First-principles data

With r²SCAN, we obtain for a (110)-cut slab of Rh₄Cr (≈13-Å-thick layer, film plane {210} in the underlying cubic frame, outermost Rh exchanged for Ir) (remark: doubtful) a density of electronic states g(E) within roughly 0.2 eV on either side of the Fermi level of 1.187 states/eV per atom, a spin polarisation of the electronic states near the Fermi level of 15.32 % and a largest local magnetic moment (spin contribution) of 2.811 μB. Calculations on a (110)-oriented surface of orthorhombic Ta₃HfSi₂ (space group Fmm2, No. 42) (film thickness 4.4 Å) with HSE (remark: doubtful: it includes the strain energy of another functional's geometry) yield a specific surface energy of 2.4 J/m2. With r²SCAN, we obtain for a substitutional Zr impurity at the W site in orthorhombic WP (site fraction 1/16) a length of lattice vector a of 5.768 Å, a lattice parameter b of 3.293 Å, a c lattice constant of 6.232 Å, a ⟨d_NN⟩ (dopant site, 6-fold coordination) of 2.588 Å and a volume change per atom of 1.779 %. With GGA-PBEsol, we obtain for the (100) surface of TaAsO5 (space group P4/n) (10.0 Å film) an electron affinity of 5.4 eV. With GGA-PBEsol, we obtain for tetragonal Ga₅VTi₄ (space group P4/mmm, No. 123) (remark: without LO-TO splitting) an ω_max(Γ) of 283 1/cm. With r²SCAN, we obtain for hexagonal Al₃ZnSc₂ (space group P6₃/mmc, No. 194) a length of lattice vector a of 5.345 Å, a c lattice constant of 8.528 Å, a crystal density of 3.718 g/cm³, an average nearest-neighbor distance ⟨d_NN⟩ of 2.779 Å and a shortest interatomic contact of 2.616 Å. With GGA-PBEsol, we obtain for a (101̄0)-oriented surface of rhombohedral In₃Ca₄ (space group R3̄, No. 148) (film thickness 8.3 Å) a workfunction of 3.2 eV. With GGA-PBEsol, we obtain for tetragonal PdTi (space group P4/mmm, No. 123) an atomic volume of 15 A^3/atom. In the lab, PdTi (Pm-3m) shows a volume of 16.08 Å³/atom (diffraction).